DFT results

EAM (force field) gives Ti3Pd5 (P4/mmm) (remark: doubtful: it relaxed to a cell whose proportions differ from the given one's by over 8%) a volume of 16 Å³/atom.
PBE+D3(BJ) gives Al4Te2SeS (P3m1) a mean electron mass of 0.46 m_e.
RPBE predicts that InGaPSb (P3m1) has a volume of 29 Å³/atom.
PET-OMAD-S (machine-learned potential) predicts that CdZnTe2 (P3m1) has a volume of 31 Å³/atom.
PET-OMat-S (machine-learned potential) gives RbAu3Se2 (P-3m1) (+1.2% (0001) biaxial strain) a volume of 32 Å³/atom. As measured, unstrained RbAu3Se2 (P-3m1) has a volume of 28.17 Å³/atom (diffraction).
PBE gives Pb2TiSnO6 (P4/mmm) (remark: doubtful) a hole mass (harmonic mean over directions) of 0.500 m_e.
PBEsol gives WMoN2 (P-3m1) (-1% (11-20) biaxial strain) a volume of 10 Å³/atom.
Stillinger-Weber (force field) predicts that Zn3SeTe2 (P63mc) has a volume of 26 Å³/atom.
r²SCAN predicts that PtGe (P-3m1) (on the lattice of SnGe) has a calculated band gap of 0.0 eV. Experiment gives unstrained PtGe (B31, Pnma) a band gap of 0 eV (a metal, no gap).
PBEsol gives Ba3Si6N4O9 (P3) a calculated band gap of 4.4 eV.
PBEsol+D3(BJ) gives 2H-zinc sulfide (-0.5% (0001) biaxial strain) a volume of 19 Å³/atom. In experiments on unstrained ZnS (P63mc), the volume is 19.81 Å³/atom (diffraction).
HSE06@PBE gives beta-Si3N4 (P63/m) a calculated smallest direct gap of 5.952 eV. As measured, Si3N4 (cubic spinel, Fd-3m) has a band gap of 4.8 eV (powder, soft X-ray absorption and emission spectroscopy).
LDA predicts that InGaSe2 (P3m1) (remark: doubtful: it includes the strain energy of another functional's geometry) has an energy of formation of -0.5 eV/atom.
HSE06 gives SnF2Br2 (Cmmm) (+2.4% (010) biaxial strain) a calculated smallest direct gap of 2.692 eV.
PBEsol gives Al4P2AsSb (R3m) (remark: without LO-TO splitting) a top optical phonon of 443 cm-1.
PBE gives Sr2CaMoO6 (Fm-3m) (at 3 GPa) (remark: doubtful) a hole mass (harmonic mean over directions) of 1.578 m_e.
LDA gives L12 MnPt3 a net moment of 1.0 μB/atom. When it is measured, the saturation moment per atom is 1.01 μB.
LDA (VWN) predicts that Ge2BiGaSe5 (P3m1) has a density of states within about 0.2 eV of the Fermi level of 0.326 states/eV per atom.
PBE+D3(BJ) predicts that 1T-niobium ditelluride (P-3m1) has a bulk modulus of 48 GPa.
PET-OMat-S (machine-learned potential) predicts that wurtzite GaN (P63mc) (+4.5% shear strain between [1-100] and [0001]) (remark: without LO-TO splitting) has a top optical phonon of 652 cm-1. As measured, unstrained GaN (P63mc) has a highest zone-centre phonon of 692 cm⁻¹ (300 K, inelastic x-ray scattering).
Stillinger-Weber (force field) gives CdHg4S5 (R3m) (remark: without LO-TO splitting) a top optical phonon of 368 cm-1.
PBEsol predicts that Ga2NAs (P-4m2) ([100], [001] shear strain component = +1.12%) has an energy relative to the unstrained cell of 0.440 meV/atom and a shear stress of 0.773 GPa.
r2SCAN+rVV10 gives SrAl2PbO6 (P4/mmm) (on the lattice of BaAl2PbO6) (remark: doubtful: the average over energy may be far from the value at the Fermi level itself, and can even change the other way) a density of states within about 0.2 eV of the Fermi level of 0.540 states/eV per atom.
revPBE gives Ge3Sn3Si2 (Cm) a density of states at the Fermi level of 0.034 states/eV per atom.
LAK gives YInN2 (R-3m) a volume of 14 Å³/atom.
r2SCAN+rVV10 predicts that Hf3TiAl2C2 (P-3m1) (P-3m1-type order, 17% pairs of dissimilar atoms) (remark: doubtful: it includes the strain energy of another functional's geometry) has an energy of formation of -0.8 eV/atom.
SevenNet-0 (machine-learned potential) gives WMoCuAl5 (P4/mmm) (+0.8% biaxial strain in the (001) plane) a volume of 15 Å³/atom.
LDA gives Sc3AlN4 (Cmmm) (-1% [001] uniaxial strain) a volume of 10 Å³/atom.
HSE06 gives luzonite Ga3AlAs4 a calculated smallest direct gap of 1.690 eV. In experiments on Ga0.75Al0.25As (alloy, F-43m), the band gap is 1.81 eV (film, 300 K, direct, reflectivity).
LAK predicts that Zr (Fm-3m) has a calculated band gap of 0.0 eV. Measurements on Zr (P63/mmc) find a band gap of 0 eV (a metal, no gap).
GW (G₀W₀@PBE) predicts that ScInAlN3 (P3m1) has a calculated band gap of 2.9 eV.
PET-OMat-S (machine-learned potential) gives Pd7Cu3 (C2) a volume of 14 Å³/atom.